Ti<sub>3</sub>VAl<sub>2</sub>N<sub>2</sub> (P3m1)
functional: DFT (PBEsol)
formation energy from the elements: -1.2 eV/atom

(1 1 0)-oriented Sc<sub>2</sub>IrCo surface (Fm-3m), 11.1 Å slab
functional: BEEF-vdW
remark: doubtful: it includes the strain energy of another functional's geometry
γ<sub>surf</sub>: 1.9 J/m2

TiPdSi (Pnma)
functional: r2SCAN meta-GGA
formation energy from the elements: -0.9 eV/atom

LaYGa<sub>2</sub> (P4/mmm)
functional: DFT (PBEsol)
DOS within ~0.2 eV of E<sub>F</sub>: 0.534 states/eV per atom
average Fermi velocity: 4.022 10⁵ m/s
VRH shear modulus G: 33.66 GPa
VRH Young's modulus: 86.16 GPa
C11: 87.39 GPa
C12: 53.71 GPa

PuZn<sub>2</sub> (Fd-3m)
functional: LDA+SOC
DOS within ~0.4 eV of E<sub>F</sub>: 1.639 states/eV per atom
largest atomic spin magnetic moment: 4.537 μB
largest magnitude of the atomic orbital moment μ<sub>L</sub>: 2.113 μB

gallium diiodide (C2)
functional: GLLB-SC
computed min. direct gap: 3.880 eV

cadmium iodide, bromine dopant on an iodine site (Br<sub>I</sub>) in a sheet, substitution level 1/24
functional: r2SCAN meta-GGA
lattice parameter a: 4.276 angstrom
thickness d from the bottommost to the topmost atom: 3.486 angstrom
mean dopant–neighbour distance over the 3 closest atoms: 2.842 angstrom
relative variation of the area per atom: -0.529 %

Zr<sub>4</sub>CuAs (P4/mcc)
functional: DFT (PBEsol)
lowest optical-branch frequency at the BZ center (negative for an imaginary mode): 110.2 cm-1

ilmenite-type lithium niobate
functional: DFT (PBEsol)
average volume per atom: 11 Å³ per atom
observed: volume 11.26 Å³/atom (diffraction)

Pt2PdAu9 (P4/mmm), neutral Pt vacancy, 24-atom cell, from the pure elements
functional: DFT (PBEsol)
defect formation energy: 0.4 eV

Hf6CN2 (P-31m), neutral C interstitial, 27-atom cell, from the pure elements
functional: r²SCAN+SOC
defect formation energy: -2.0 eV

Hf<sub>5</sub>BN<sub>4</sub> (I4/m), oxygen dopant on a nitrogen site (O<sub>N</sub>), substitution level 1/12
functional: HSE06 hybrid DFT
remark: doubtful: it includes the strain energy of another functional's geometry
substitution energy: -1.1 eV